Calculated properties

Formula; Symmetry; Case; Method; Remark; Result; lab value
monoclinic Al5 As4 N1; Cm, #8; (010) surface plane, 7.7 Å film; GGA-PBEsol; -; surface energy per unit area 0.68 J m-2; -
Ti3GeN; Cmcm; neutral C interstitial, 30-atom cell, from the pure elements; HSE; doubtful: it includes the strain energy of another functional's geometry; E_form 1.66 eV; -
tetragonal Sb4 Ta5; I4/m, #87; (001) surface plane, 7.0 Å film; GGA-PBEsol; -; surface energy per unit area 1.96 J m-2; -
rhombohedral Al2 Au3; R3̄m, #166; neutral Al antisite on the Au site (Al_Au) (12-fold site), 35-atom cell; r2SCAN+SOC; -; DOS within ~0.4 eV of E_F 0.325 states/eV per atom; -
vacancy-ordered double perovskite Cs₂TeBr₆; Fm3̄m, #225; (111) surface plane, 18.8 Å film; HSE; -; theoretical energy band gap 2.90 eV; bulk Cs2TeBr6 (Fm-3m): optical gap 2.2 eV (optical)
trigonal Mo1 Nb1 S6 W1; P3m1, #156; Ta atom occupying a Nb lattice site (Ta_Nb), 1 in 4; rVV10; doubtful: the cells may differ in a second way, such as a distortion that only some of them made, so their differences needn't come from the stated change; ΔE_sub 0.02 eV; -
NbV2Ga2; P4/mbm; -; GGA-PBEsol; -; DOS within ~0.4 eV of E_F 0.602 states/eV per atom; -
triclinic Al9 In1 Sb10; P1, #1; Mg atom occupying an Al lattice site (Mg_Al) (site 9 of 9), 1 in 18; r2SCAN+D3(BJ)-ATM; -; ΔE_sub 0.39 eV; -